DFT results

L12 Pt₃Fe (space group #221) by PW91 -> wavenumber of the lowest-lying optical phonon at the Brillouin zone centre (negative if imaginary) 96.27 cm-1
simple cubic antimony, 0.5 GPa by RPBE -> c44 11.72 GPa
trigonal cadmium selenide (space group #154) by PET-MAD-S 1.6 (machine-learned potential) -> c44 19.45 GPa
cubic yttrium dialuminide (space group #227), (001) biaxial strain, ε = -1% by GGA-PBE -> density 3.951 g cm⁻³, average nearest-neighbor distance 2.916 angstrom, minimum distance from Al to its nearest neighbors 2.756 angstrom, distance from Al to its farthest first-shell neighbor 2.775 angstrom, strain perpendicular to the (001) plane 0.400 % [expt.: unstrained YAl2 (Fd-3m): density 3.933 g/cm³ (X-ray density)]
tetragonal MgCu₆Zn intermetallic (space group #123) by r²SCAN -> mean atomic volume 12.5 Å³/atom
trigonal indium aluminum phosphide InAl₂P₃ (space group #156) by GGA-PBEsol -> theoretical minimum direct band gap 1.661 eV
cubic titanium dioxide (space group #205), using the SnO₂ cell parameters by GGA-PBE -> wavenumber of the lowest-lying optical phonon at the Brillouin zone centre (negative if imaginary) -380.4 cm-1
zinc-blende InP (space group F-43m) by GGA-PBE -> mean atomic volume 26.4 Å³/atom [expt.: volume 25.03 Å³/atom (diffraction)]
trigonal CoPtNi intermetallic (space group #156) by GGA-PBEsol -> lattice constant a 2.618 angstrom, lattice constant c 6.210 angstrom, density 14.09 g cm⁻³, average nearest-neighbor distance 2.481 angstrom
Au2PtSn (space group Fm-3m) by GGA-PBEsol -> near-Fermi-level density of states (DOS, window half-width ≈ 0.2 eV) 0.450 states/eV per atom, mean Fermi speed 7.653 10⁵ m/s
cinnabar-type cadmium telluride (space group #152), (0001) biaxial strain, ε_∥ = +1.5%, ε_⊥ = 0 by PBE+D3(BJ) -> total energy per atom referenced to zero strain 7.075 meV atom⁻¹, average in-plane normal stress (+ tensile, − compressive) 0.014 GPa
orthorhombic lithium copper cobalt oxide LiCuCoO₂ (space group #62) by PBE+U -> net magnetic moment μ 0.00 μB per atom
monoclinic W₄S₅Se₃ (space group #6), (001) biaxial strain, ε = +1% by GFN1-xTB (tight binding) (remark: doubtful: it relaxed to a cell whose proportions differ from the given one's by over 8%) -> average electron effective mass 0.68 m₀
trigonal NiZnSn₂ intermetallic (space group #164) by SevenNet-l3i5 (machine-learned potential) -> c44 22.23 GPa, Voigt-Reuss-Hill Poisson ratio ν_VRH 0.348, polycrystalline P-wave velocity 3.530 km/s, polycrystalline shear wave velocity 1.706 km/s, θ_D from elastic constants 210.3 K
cuprite (cuprous oxide), uniaxially strained by +3% along [110] by GGA-PBE (remark: without LO-TO splitting) -> highest Γ-point phonon frequency 610 cm-1 [expt.: unstrained Cu2O (cuprite, Pn-3m): highest zone-centre phonon 605 cm⁻¹ (single crystal, infrared reflectance with Kramers-Kronig transformation)]
Cu2InGaO4 (space group P-6m2), +1.5% uniaxial strain along [0001], other dimensions held by BLYP+D3(BJ) -> total energy per atom referenced to zero strain 3.081 meV atom⁻¹, uniaxial stress (tension positive) 5.220 GPa